IrCdRbBrCl5 [P1, triclinic]
functional: HISS
electron band mass: 2.01 m₀

BN [Fmm2, orthorhombic], +2% biaxial strain in the (010) plane, other dimensions held
functional: r²SCAN+rVV10
calculated band gap: 3.7 eV
experimental value: unstrained BN (hexagonal, P63/mmc): band gap 6.4 eV (approximate)

AlScCu2Se4 [I-42m, tetragonal]
functional: DFT-r2SCAN
calculated band gap: 1.4 eV

sinoite (Si2N2O)
functional: GW (G0W0 from PBEsol)
calculated band gap: 7.1 eV

hexagonal close-packed Pd
functional: vdW-DF-cx
D(E) averaged from about 0.2 eV below to about 0.2 eV above EF: 2.403 states/eV per atom

Na4Cs4Po3Te [I4mm, tetragonal]
functional: DFT-PBEsol
K0: 15 GPa

BiKO2 [C2/c, monoclinic]
functional: DFT-PBEsol
cell volume per atom: 19 A^3/atom
experimental value: volume 18.92 Å³/atom (diffraction)

Ti2Ta4C3 [P31m, trigonal]
functional: DFT-HSE06
ΔEf: -0.8 eV atom⁻¹

Ba2OTe [P4/nmm]
functional: PET-OMat-S (machine-learned potential)
cell volume per atom: 33 A^3/atom
experimental value: volume 31.49 Å³/atom (200 K, diffraction)

KCaYF6 [P-6]
functional: DFT-PBEsol
cell volume per atom: 13 A^3/atom

PdTa [P4/nmm, tetragonal], +3% biaxial strain in the (001) plane
functional: DFT-r2SCAN
strain component in the direction normal to (001): -3.036 %

InTi2HfB [P4/mmm, tetragonal]
functional: DFT-PBEsol
remark: without LO-TO splitting
highest Γ-point phonon frequency: 683 cm-1

InAl3N3As [R3m], +1.5% biaxial strain in the (0001) plane
functional: DFT-PBEsol
cell volume per atom: 14 A^3/atom

SnScSr [P4/nmm, tetragonal]
functional: DFT-PBEsol
C33: 57.22 GPa
C44: 20.05 GPa
unscreened plasma energy averaged over polarisation directions: 2.112 eV
ωp (basal plane): 2.233 eV
ωp ∥ c: 1.848 eV
directionally averaged resistivity–mean free path product: 22.38 10⁻¹⁶ Ω m²

InSbTe3 [P21/m], on the lattice of BiSbTe3
functional: PBE0
calculated band gap: 1.1 eV

PtLi2Cs2O4 [C2/m, monoclinic]
functional: DFT-r2SCAN
calculated min. direct gap: 1.271 eV